Simulation summary

At the rVV10 level, GaAlTe3 (space group Cmc21) shows a B0 of 31 GPa. According to OFR2, Cr5Ti (space group C2/m, #12) (keeping the TiV5 lattice) has a DOS within ~0.2 eV of EF of 0.815 states/eV per atom. At the HSE06+D3(BJ) level, AlGa2Te3 (space group C2/m, #12) shows a calculated bandgap energy of 1.90 eV. According to SevenNet-0 (machine-learned potential), Si5C (space group I-4m2, #119) has an average volume per atom of 16.2 Å³ per atom. According to LDA (VWN), Al2CuPt3 (space group P3m1, #156) ((0001) plane strained biaxially by +3.6%) has a DOS within ~0.2 eV of EF of 0.512 states/eV per atom. According to DFT-HSE06, ScCoRhSi2 (space group I-4m2) has a second-order elastic constant C33 of 319.2 GPa, a second-order elastic constant C44 of 94.46 GPa, a Poisson's ratio (Hill) of 0.260, a polycrystalline longitudinal elastic wave velocity vl of 7.148 km s⁻¹, a transverse elastic wave velocity in the polycrystal of 4.072 km s⁻¹ and a Debye temperature from elastic constants of 554.8 K. According to PET-OMAD-S (machine-learned potential), SnSc2Se4 (space group C2/m, #12) has an average volume per atom of 25.6 Å³ per atom. At the AM05 level, ScAu2Sn (space group I4/mmm) shows a DOS within ~0.2 eV of EF of 0.358 states/eV per atom and an average Fermi velocity of 8.747 10⁵ m/s. According to DFT-r2SCAN, AgBiSTe (space group R3m) (on the lattice of NaBiSTe) (remark: without LO-TO splitting) has an ω_max(Γ) of 159 cm^-1. According to DFT-HSE06, Zn2HgBeS4 (space group R3m, #160) (uniaxial [1-100] strain of +1.5%, laterally clamped) has a calculated min. direct gap of 1.995 eV. At the MACE-MPA-0 (machine-learned potential) level, Pd5SiAs (space group P4/mmm, #123) shows a B0 of 160 GPa. According to DFT (LDA), AuLiS (space group Cmcm, #63) has an average volume per atom of 18.2 Å³ per atom. Experiment gives AuLiS (Fddd) a volume of 18.69 Å³/atom (153 K, diffraction).